La4O4SeS2 (Amm2) / r²SCAN / shear elastic modulus: 35 GPa / elastic modulus (E): 93 GPa
Ag1 Na15 Rb8 Sb8 Se32 (I-4, tetragonal) / HSEsol / bandgap calculated with spin–orbit coupling (SOC): 2.20 eV / ρ_calc: 3.87 g/cm^3 / decomposition energy ΔE_d (compound minus competing phases): 1 meV atom⁻¹
Ba1 Cd1 Hf7 O16 (R3, rhombohedral) / r2SCAN0 / calculated direct gap E_g^dir: 5.98 eV / ρ_calc: 9.38 g/cm^3 / decomposition energy ΔE_d (compound minus competing phases): 51 meV atom⁻¹
Bi1 Lu8 O24 Y7 (P-3m1, trigonal) / r2SCAN0 / E_f: -3.65 eV atom⁻¹
Hf5 Sn2 (Cmcm, orthorhombic) / r²SCAN / shear elastic modulus: 43 GPa / elastic modulus (E): 115 GPa
Al1 Cs1 Te3 (P21/c, monoclinic) / HSE / calculated direct gap E_g^dir: 2.23 eV / bandgap calculated with spin–orbit coupling (SOC): 1.99 eV
Ta16SnC8As7 (P-6m2) / r²SCAN / magnetization M: 0.00 μB per atom
Au2 In4 La1 (Pnma, orthorhombic), C at an interstitial site (C(i)) / r²SCAN / single-atom carbon binding energy in the host: -2.62 eV / volume occupied by a single inserted C atom: 19.5 Å3 / net spin moment change of the simulation cell after inserting one carbon atom: 0.00 μ_B
Ca4 O9 P2 (P21, monoclinic) / r²SCAN / mean atomic volume: 13.1 Å^3/atom [lab value: volume 13.29 Å³/atom (diffraction)]
K2 O7 W2 (P21/c, monoclinic), (010) surface plane / r²SCAN / VBM depth below vacuum: 5.86 eV
Be1 Hg4 Se5 (I-4, tetragonal), (100) surface plane / r2SCAN+rVV10 / VBM depth below vacuum: 5.49 eV
Cu1 Ir1 Zr4 (I422, tetragonal), (310) surface plane / r²SCAN / surface formation energy: 1.86 J m-2